Relaxed structures from a DFT study of Er on Hf's site in HfO2 (P42/nmc)

They can include metastable forms and reference structures, such as a clean host or a free molecule. Learned potentials proposed many of the starting structures, and made any amorphous part.

A periodic cell (ErHf19O40, charge +1), relaxed in r2SCAN with forces of up to 0.33 eV/Å left:
60
Lattice="3.5764 7.1528 -5.2019 3.5764 7.1528 5.2019 7.1528 -3.5764 -5.2019" pbc="T T T"
O 9.822 2.367 -8.162
O 8.141 4.471 -7.612
Hf 6.25 4.501 -6.555
Hf 9.741 4.645 -6.374
O 6.428 2.67 -5.639
O 9.659 2.779 -5.612
O 6.011 6.357 -5.451
O 13.711 9.854 -5.527
O 9.839 6.416 -5.405
O 8.08 0.979 -4.994
O 4.612 4.275 -5.016
O 7.98 4.661 -5.019
O 7.943 8.102 -4.988
O 11.641 8.15 -5.003
Hf 8.033 2.826 -4.046
Hf 4.428 2.559 -3.88
Hf 4.499 5.93 -3.897
Hf 11.635 6.343 -3.939
Hf 8.055 6.404 -3.867
Hf 8.058 9.872 -3.927
Hf 11.641 9.858 -3.885
Hf 8.102 -0.638 -3.847
O 4.326 8.01 -3.776
O 6.28 2.569 -2.996
O 9.8 2.776 -2.985
O 9.837 10.08 -2.991
O 9.827 6.097 -2.872
O 6.28 -0.805 -2.806
O 2.661 2.657 -2.832
O 6.277 6.217 -2.839
O 6.308 9.877 -2.822
O 4.489 0.932 -2.373
O 8.117 0.899 -2.359
O 4.499 4.38 -2.371
O 7.973 4.398 -2.414
O 11.525 7.983 -2.408
O 8.232 8.059 -2.442
O 8.039 11.747 -2.365
O 4.358 7.962 -2.295
Hf 9.766 4.401 -1.454
Hf 6.305 0.984 -1.384
Hf 2.754 0.901 -1.35
Hf 2.618 4.496 -1.314
Hf 6.262 4.499 -1.331
Er 6.358 8.022 -1.274
Hf 6.309 11.604 -1.287
Hf 9.884 7.938 -1.236
O 2.384 2.582 -0.255
O 6.151 2.735 -0.337
O 10.065 6.124 -0.241
O 6.242 9.901 -0.151
O 6.228 6.118 -0.14
O 8.16 4.413 0.169
O 4.196 4.485 0.249
O 8.171 7.953 0.241
O 4.377 8.069 0.284
Hf 8.108 6.149 1.298
Hf 4.517 6.273 1.345
O 6.354 6.24 2.361
O 4.504 7.931 2.98

A periodic cell (ErHf47O96, charge +1), relaxed in r2SCAN:
144
Lattice="0 -7.1528 10.4038 7.1528 -10.7293 0 7.1528 10.7293 0" pbc="T T T"
O 8 -6.07 0.236
O 8.023 -2.646 0.245
O 4.32 0.901 0.231
O 8.017 7.815 0.245
O 4.611 -6.333 0.302
O 4.302 -2.609 0.303
O 11.709 -2.634 0.294
O 8.029 0.894 0.271
O 11.705 0.875 0.266
O 4.279 4.379 0.305
O 8.03 4.429 0.277
Hf 8.032 -7.766 1.325
Hf 4.474 -4.463 1.257
Hf 11.615 -4.492 1.267
Hf 8.06 -4.348 1.343
Hf 0.889 -1.216 1.332
Hf 4.49 -0.855 1.323
Hf 8.063 -0.886 1.308
Hf 11.615 -0.9 1.341
Hf 8.061 2.659 1.317
Hf 11.626 2.658 1.336
O 7.951 -9.859 1.395
Hf 4.498 2.644 1.356
Hf 8.059 6.117 1.386
O 9.839 -7.999 2.336
O 2.692 -4.49 2.324
O 6.267 -4.51 2.292
O 9.828 -4.516 2.312
O 2.706 -0.99 2.343
O 6.278 -0.996 2.291
O 13.382 -1.04 2.333
O 9.829 -0.934 2.329
O 9.833 2.628 2.315
O 6.294 2.744 2.324
O 6.258 6.216 2.31
O 6.234 -8.018 2.369
O 4.61 0.889 2.784
O 7.946 -9.9 2.87
O 4.437 -6.256 2.887
O 8.041 -6.282 2.871
O 11.592 -2.76 2.895
O 0.9 -2.715 2.886
O 4.497 -2.746 2.899
O 8.066 -2.725 2.881
O 8.036 0.869 2.871
O 11.595 0.852 2.88
O 4.488 4.466 2.898
O 8.074 4.476 2.936
Hf 9.857 -6.278 3.888
Hf 6.227 -6.237 3.892
Hf 2.726 -2.655 3.895
Hf 6.269 -2.664 3.908
Hf 9.843 -2.69 3.934
Hf 13.381 -2.673 3.911
Er 2.76 0.888 3.923
Hf 6.286 0.914 3.939
Hf 9.799 0.922 3.936
Hf 6.25 4.485 3.935
Hf 6.122 -9.809 3.993
Hf 2.707 -6.204 3.963
O 6.157 -11.626 4.921
O 6.161 -8.019 4.934
O 6.278 -4.457 4.906
O 9.812 -4.507 4.924
O 13.394 -4.463 4.927
O 6.345 -0.875 4.899
O 9.842 -0.885 4.918
O 6.293 2.686 4.933
O 9.861 2.708 4.92
O 9.842 -7.962 5.029
O 2.664 -4.408 4.955
O 2.679 -0.987 5.044
O 7.956 -9.835 5.421
O 4.465 -9.823 5.497
O 7.969 -6.271 5.474
O 11.679 -6.256 5.482
O 4.443 -6.205 5.474
O 0.78 -2.667 5.5
O 4.555 -2.655 5.49
O 8.076 -2.679 5.49
O 11.573 -2.694 5.493
O 4.528 0.887 5.492
O 8.095 0.928 5.497
O 8.053 4.496 5.59
Hf 8.053 -11.617 6.498
Hf 8.064 -8.056 6.472
Hf 4.476 -8.007 6.495
Hf 11.58 -8.041 6.5
Hf 8.041 -4.479 6.465
Hf 11.607 -4.478 6.49
Hf 0.867 -4.419 6.549
Hf 4.473 -4.429 6.502
Hf 4.43 -0.888 6.538
Hf 8.034 -0.883 6.499
Hf 11.615 -0.904 6.512
Hf 8.024 2.695 6.564
O 6.253 -11.617 7.516
O 6.275 -8.063 7.508
O 2.69 -7.969 7.526
O 2.692 -4.514 7.54
O 13.365 -4.514 7.542
O 6.266 -4.43 7.515
O 9.816 -4.438 7.512
O 6.25 -0.891 7.514
O 9.82 -0.873 7.529
O 6.211 2.73 7.534
O 9.813 -11.612 7.574
O 9.808 -8.09 7.558
O 4.529 -6.259 8.037
O 8.033 -13.446 8.083
O 4.437 -9.795 8.092
O 8.04 -9.849 8.058
O 11.538 -6.271 8.055
O 8.046 -6.248 8.069
O 4.43 -2.696 8.094
O 8.034 -2.653 8.093
O 11.626 -2.675 8.089
O 4.466 0.894 8.095
O 8.029 0.928 8.088
O 0.865 -6.27 8.279
Hf 6.245 -9.8 9.049
Hf 2.751 -6.27 9.035
Hf 6.246 -13.4 9.139
Hf 2.668 -9.863 9.136
Hf 9.823 -9.819 9.086
Hf 6.277 -6.258 9.083
Hf 9.794 -6.264 9.112
Hf 13.304 -6.277 9.056
Hf 6.243 -2.718 9.066
Hf 9.826 -2.711 9.06
Hf 6.247 0.864 9.131
Hf 2.653 -2.69 9.153
O 6.48 -15.268 10.139
O 9.898 -11.573 10.13
O 6.111 -11.549 10.086
O 2.374 -8 10.123
O 6.19 -8.022 10.112
O 9.836 -8.032 10.144
O 2.34 -4.543 10.119
O 6.196 -4.491 10.127
O 9.863 -4.483 10.124
O 6.083 -0.973 10.092
O 9.947 -0.97 10.11
O 6.492 2.712 10.13

A periodic cell (ErHf19O40, charge +1), relaxed in r2SCAN with forces of up to 0.35 eV/Å left:
60
Lattice="3.5764 7.1528 -5.2019 3.5764 7.1528 5.2019 7.1528 -3.5764 -5.2019" pbc="T T T"
O 9.654 2.545 -7.991
O 8.025 4.425 -7.507
Hf 6.226 4.312 -6.509
Hf 9.824 4.375 -6.493
O 6.261 6.233 -5.531
O 9.777 6.175 -5.477
O 6.263 2.562 -5.449
O 9.864 2.626 -5.423
O 13.374 9.739 -5.425
O 8.062 7.985 -5.015
O 8.088 0.812 -4.871
O 4.546 4.416 -4.923
O 8.029 4.375 -4.921
O 11.515 7.96 -4.862
O 6.242 6.295 -4.041
Hf 8.028 -1.019 -3.916
Hf 4.567 2.6 -3.943
Hf 8.05 2.587 -3.897
Hf 4.155 6.205 -3.92
Hf 8.325 6.177 -3.941
Hf 7.96 9.705 -3.904
Hf 11.491 9.743 -3.868
Hf 11.782 6.208 -3.815
O 6.286 -0.947 -2.847
O 2.837 2.723 -2.763
O 6.281 2.715 -2.819
O 9.796 2.833 -2.845
O 9.974 6.119 -2.82
O 6.221 9.796 -2.815
O 9.742 9.818 -2.806
O 8.079 7.831 -2.452
O 4.525 0.854 -2.386
O 4.399 7.812 -2.428
O 8.064 0.932 -2.276
O 4.573 4.753 -2.269
O 7.932 4.761 -2.27
O 11.601 7.929 -2.252
O 7.998 11.658 -2.301
Hf 2.782 0.939 -1.355
Hf 6.278 0.814 -1.289
Hf 9.861 4.435 -1.325
Hf 9.785 7.917 -1.297
Hf 6.252 11.551 -1.268
Hf 2.717 4.447 -1.247
Hf 6.264 4.356 -1.172
Er 6.229 8.041 -1.214
O 2.665 2.603 -0.212
O 6.241 2.591 -0.206
O 6.224 6.122 -0.172
O 9.791 6.198 -0.239
O 6.27 9.891 -0.113
O 0.765 0.828 0.21
O 4.412 4.364 0.325
O 8.046 4.359 0.312
O 4.438 8.029 0.315
O 8.072 7.982 0.27
Hf 4.493 6.218 1.321
Hf 8.041 6.168 1.318
O 6.277 6.209 2.416
O 4.572 8.039 2.884

A periodic cell (ErHf19O40, charge +1), relaxed in HSE06:
60
Lattice="3.5764 7.1528 -5.2019 3.5764 7.1528 5.2019 7.1528 -3.5764 -5.2019" pbc="T T T"
O 9.823 2.368 -8.153
O 8.148 4.467 -7.628
Hf 6.254 4.498 -6.561
Hf 9.747 4.641 -6.371
O 6.421 2.668 -5.619
O 9.665 2.776 -5.596
O 13.712 9.856 -5.517
O 6.018 6.357 -5.438
O 9.846 6.411 -5.387
O 8.078 0.975 -5.013
O 4.606 4.28 -5.034
O 7.982 4.657 -5.034
O 7.953 8.096 -5.007
O 11.645 8.152 -5.024
Hf 8.034 2.821 -4.043
Hf 4.428 2.566 -3.878
Hf 4.498 5.93 -3.899
Hf 11.634 6.343 -3.938
Hf 8.053 6.398 -3.868
Hf 8.054 9.867 -3.926
Hf 11.637 9.855 -3.882
Hf 8.1 -0.635 -3.849
O 4.32 8.011 -3.766
O 6.28 2.58 -2.975
O 9.802 2.777 -2.971
O 9.834 10.086 -2.976
O 9.825 6.102 -2.855
O 6.283 -0.806 -2.787
O 2.661 2.663 -2.813
O 6.277 6.217 -2.826
O 6.303 9.879 -2.805
O 8.227 8.068 -2.46
O 4.491 0.929 -2.389
O 8.115 0.914 -2.377
O 4.5 4.371 -2.385
O 7.973 4.408 -2.432
O 11.52 7.992 -2.427
O 8.036 11.75 -2.378
O 4.347 7.953 -2.337
Hf 9.761 4.403 -1.457
Hf 2.764 0.898 -1.353
Hf 6.306 0.98 -1.381
Hf 2.625 4.491 -1.317
Hf 6.263 4.494 -1.33
Er 6.343 8.024 -1.272
Hf 6.303 11.606 -1.285
Hf 9.877 7.94 -1.239
O 6.154 2.731 -0.317
O 2.396 2.576 -0.237
O 10.055 6.128 -0.225
O 6.233 6.112 -0.121
O 6.239 9.905 -0.128
O 8.155 4.41 0.149
O 4.202 4.48 0.233
O 8.172 7.956 0.23
O 4.379 8.067 0.271
Hf 8.113 6.147 1.295
Hf 4.521 6.265 1.345
O 6.357 6.24 2.376
O 4.505 7.937 2.971

A periodic cell (ErHf19O40, charge +1), relaxed in DD-RSH-CAM with forces of up to 0.17 eV/Å left:
60
Lattice="3.5764 7.1528 -5.2019 3.5764 7.1528 5.2019 7.1528 -3.5764 -5.2019" pbc="T T T"
O 9.822 2.367 -8.155
O 8.146 4.473 -7.624
Hf 6.253 4.499 -6.561
Hf 9.744 4.636 -6.371
O 6.422 2.672 -5.62
O 9.662 2.774 -5.599
O 13.707 9.853 -5.519
O 6.022 6.354 -5.44
O 9.845 6.408 -5.394
O 8.076 0.975 -5.009
O 4.605 4.283 -5.028
O 7.99 4.655 -5.03
O 7.951 8.095 -5.003
O 11.639 8.152 -5.019
Hf 8.035 2.82 -4.045
Hf 4.429 2.568 -3.875
Hf 4.5 5.931 -3.899
Hf 11.634 6.342 -3.94
Hf 8.057 6.396 -3.869
Hf 8.055 9.866 -3.928
Hf 11.638 9.855 -3.882
Hf 8.1 -0.635 -3.849
O 4.32 8.013 -3.76
O 6.281 2.582 -2.976
O 9.803 2.779 -2.973
O 9.834 10.088 -2.979
O 9.829 6.099 -2.86
O 6.28 -0.802 -2.793
O 2.661 2.66 -2.815
O 6.28 6.212 -2.83
O 6.305 9.883 -2.81
O 8.231 8.063 -2.459
O 4.49 0.935 -2.385
O 8.114 0.908 -2.374
O 4.498 4.375 -2.384
O 7.976 4.407 -2.427
O 11.521 7.99 -2.421
O 8.038 11.751 -2.373
O 4.343 7.956 -2.347
Hf 9.763 4.404 -1.459
Hf 2.764 0.898 -1.352
Hf 6.304 0.977 -1.383
Hf 2.624 4.492 -1.317
Hf 6.263 4.491 -1.333
Er 6.34 8.024 -1.272
Hf 6.303 11.605 -1.286
Hf 9.879 7.946 -1.238
O 6.151 2.731 -0.323
O 2.397 2.577 -0.239
O 10.051 6.133 -0.23
O 6.235 6.108 -0.123
O 6.237 9.91 -0.129
O 8.158 4.409 0.155
O 4.2 4.479 0.237
O 8.171 7.959 0.234
O 4.378 8.066 0.277
Hf 8.111 6.147 1.295
Hf 4.521 6.263 1.347
O 6.356 6.243 2.375
O 4.506 7.934 2.978
